Computed values

| Crystal | Space group | System | experiment | Functional | Computed VBM–CBM gap [eV] |
|---|---|---|---|---|---|
| ordered YTe₀.₅Se₀.₅(110) | No. 99 | d_slab = 14.5 Å | - | WC | 0.0 |
| Al₃B₃N₃SbP₂ | No. 157 | - | - | hybrid DFT (HSE06) | 1.3 |
| HfTiSSe3 | Pm | sheet, 3 layers | - | HSE06+D3(BJ) | 0.6 |
| K2MgSnTe4 | I-42m | (100) surface, 17.1 Å film | - | SOGGA | 1.1 |
| BaMgBiH(112̄0) | No. 156 | d_slab = 7.2 Å | - | HISS | 2.1 |
| CeYRh₂P₂ | No. 7 | - | - | hybrid DFT (HSE06) | 0.0 |
| Hf₃Zn₂ | No. 123 | - | - | HISS | 0.0 |
| Rh₃Pt(100) | No. 139 | d_slab = 5.7 Å | - | hybrid DFT (HSE06) | 0.0 |
| Ba₃Au(112̄0) | No. 166 | d_slab = 13.8 Å | - | hybrid DFT (HSE06) | 0.0 |
| GaAl₄PAs₄(100) | No. 44 | d_slab = 8.0 Å | - | hybrid DFT (HSE06) | 1.9 |
| CdGeP₂ chalcopyrite | - | - | band gap 1.8 eV | hybrid DFT (HSE06) | 1.7 |
| MoRu₃Si₂ | - | (110) surface slab, around 8 Å in thickness, indices relative to the ordered structure's axes, outermost Ru exchanged for Pt | - | MS1 | 0.0 |